Computed values

compound & symmetry & case & method & result & measured \\
\hline
tetragonal ordered Ge$_{0.5}$Si$_{2.5}$N$_{4}$ & I-4, No. 82 & biaxial ε$_{∥}$ = +1.5%, (100) plane & HSE06@PBE & calculated band gap 4.91 eV & - \\
BaN2 & C2/c & -1.2% uniaxial strain along [100] & PBEsol & V/N 17.7 Å3/atom & unstrained BaN2 (C2/c): volume = 18.39 Å³/atom (295 K, diffraction) \\
ZrSeTe & - & isolated sheet & PBE & density of states within about 0.2 eV of the Fermi energy 0.217 states/eV per atom & - \\
hexagonal intermetallic Ni$_{6}$GaSn & P-6m2, No. 187 & biaxial ε$_{∥}$ = +1.2%, (0001) plane & r2SCAN & calculated band gap 0.00 eV & - \\
tetragonal intermetallic PtFeCo$_{3}$Ni$_{3}$ & P4mm, No. 99 & biaxial ε$_{∥}$ = -1.5%, (001) plane & PBE & calculated band gap 0.00 eV & - \\
BaCaTi2O6 & Amm2 & -1.5% biaxial strain in the (001) plane & PBE & hole effective mass (harmonic mean over directions) 1.319 m_0; strain energy 6.362 meV atom⁻¹; avg. in-plane stress (+ = tension) -5.174 GPa & - \\
W2NbS4Se2 & Cm & - & PBE+D3(BJ) & average Nb-site bond length (6 nearest neighbors) 2.454 Å & - \\
monoclinic cobalt indium antimonide (Co$_{2}$InSb) & P2$_{1}$, No. 4 & - & PBE & formation energy 0.24 eV per atom & - \\
monoclinic lithium nickel titanium oxide (Li$_{3}$Ni$_{3}$TiO$_{8}$) & C2/c, No. 15 & - & r2SCAN & net magnetization 0.20 μ_B/atom & - \\
KScTi2O6 & P4/mmm & - & GW (G₀W₀@PBE) & calculated lowest direct bandgap 3.261 eV & - \\
alpha-quartz silicon dioxide & P3$_{1}$21, No. 152 & - & r2SCAN & V/N 12.6 Å3/atom & volume = 13.03 Å³/atom (diffraction) \\
rock-salt AlP & Fm-3m & - & MACE-MPA-0 (machine-learned potential) & G$_{Hill}$ 51.36 GPa; isotropic Young's modulus in the Voigt–Reuss–Hill (VRH) scheme 130.8 GPa; ΔE relative to the ZB phase 296.1 meV atom⁻¹; Poisson's ratio (Hill) 0.274; polycrystalline longitudinal elastic wave velocity v$_{l}$ 7.461 km/s; polycrystalline shear wave velocity 4.164 km/s & - \\
tetragonal tantalum niobium carbide (Ta$_{2}$NbC$_{3}$) & I4/mmm, No. 139 & - & PBE & bulk elastic modulus 316 GPa & - \\
tetragonal intermetallic FeMn$_{3}$Zn$_{4}$ & P4/mmm, No. 123 & biaxial ε$_{∥}$ = +1%, (001) plane & PBEsol & net magnetization 1.31 μ_B/atom & - \\
tetragonal copper zinc oxide (CuZnO$_{2}$) & P-4m2, No. 115 & - & PBE & V/N 12.1 Å3/atom & - \\
rhombohedral InBN$_{2}$ & R3m, No. 160 & - & HSE06@PBE & calculated band gap 1.81 eV & - \\
MnFe2 & Cmmm & +1.5% biaxial strain in the (001) plane & PBE & calculated band gap 0.00 eV & - \\
monoclinic manganese iron fluoride (MnFe$_{2}$F$_{9}$) & C2/m, No. 12 & - & PBE+U & formation energy -2.68 eV per atom & - \\
YSc3GaN5 & Cm & - & PBE & V/N 12.0 Å3/atom & - \\
orthorhombic tungsten tantalum silicide (WTaSi$_{4}$) & Cmme, No. 67 & - & PET-OMAD-S (machine-learned potential) & formation energy -0.47 eV per atom & - \\
CdHgSTe & P3m1 & - & Stillinger-Weber (force field) & G$_{Hill}$ 20.67 GPa; isotropic Young's modulus in the Voigt–Reuss–Hill (VRH) scheme 54.63 GPa; C$_{11}$ 78.80 GPa; C$_{12}$ 39.47 GPa; C$_{13}$ 34.35 GPa; C$_{33}$ 85.62 GPa & - \\
rhombohedral intermetallic MnCoPt$_{6}$ & R-3m, No. 166 & - & PBEsol & ρ$_{calc}$ 18.32 g/cm^3; nearest-neighbor distance averaged over all atoms 2.643 Å; unit cell dimension a 4.354 Å; cell parameter along the c axis 21.28 Å; average Pt-site bond length (8 nearest neighbors) 2.664 Å & - \\
orthorhombic intermetallic NbMoAl$_{4}$ & F222, No. 22 & at p = 15 GPa & PBE & density of states within about 0.2 eV of the Fermi energy 0.757 states/eV per atom & - \\
CoP & Pnma & - & LDA & formation energy -0.78 eV per atom & formation enthalpy = -125.5 kJ/mol (rhomb, 298 K) \\
monoclinic lithium yttrium chromium oxide (LiYCrO$_{4}$) & P2$_{1}$/c, No. 14 & - & PBE+U & calculated lowest unoccupied minus highest occupied band energy on the Brillouin-zone sampling grid (can exceed the band gap, 0 if smaller than 0.1 eV) 1.98 eV & - \\
LaC2 & I4/mmm & on the lattice of YC2 & r2SCAN & softest optical mode frequency at q = 0 (negative if unstable) 370.2 cm^-1 & - \\
FeSi-type RuSi & P213 & -1.5% uniaxial strain along [111] & PBEsol & calculated lowest direct bandgap 0.302 eV & unstrained RuSi (P213): band gap = 0.26 eV (electrical transport) \\
orthorhombic intermetallic Zr$_{3}$Co$_{2}$Ga$_{6}$ & Pmmn, No. 59 & - & PBE & V/N 16.3 Å3/atom & - \\
tetragonal lanthanum aluminum germanide & I4$_{1}$md, No. 109 & +1.5% axial strain along [110] at fixed cross-section & RPBE+D3 & density of states within about 0.2 eV of the Fermi energy 0.257 states/eV per atom & - \\
tantalum molybdenum telluride (TaMoTe$_{4}$) & - & isolated sheet & PBE & formation energy -0.28 eV per atom & - \\
cubic Tl$_{2}$TeCl$_{6}$ & Fm-3m, No. 225 & - & PBE0@PBE & calculated band gap 3.69 eV & - \\
orthorhombic Cu$_{3}$AsSe$_{2}$S$_{2}$ & Cmm2, No. 35 & lattice fixed to that of Cu$_{3}$TaSe$_{2}$S$_{2}$ & PBE & calculated band gap 0.00 eV & - \\